Computed values

- Ga$_{2}$STe$_{2}$ [Imm2, No. 44]: HSE V/N 29.4 Å^3/atom
- TaP [I4$_{1}$md, No. 109], +1.6% [110] uniaxial strain: OFR2 V/N 15.8 Å^3/atom
- SnCdO$_{3}$ [Pnma, No. 62]: GGA-PBEsol V/N 12.2 Å^3/atom
- SnNiCu$_{2}$ [R3m, No. 160], at 2.5 GPa: HSE V/N 13.5 Å^3/atom [measured: SnNiCu2 (Fm-3m) at ambient pressure: volume 13.26 Å³/atom (diffraction)]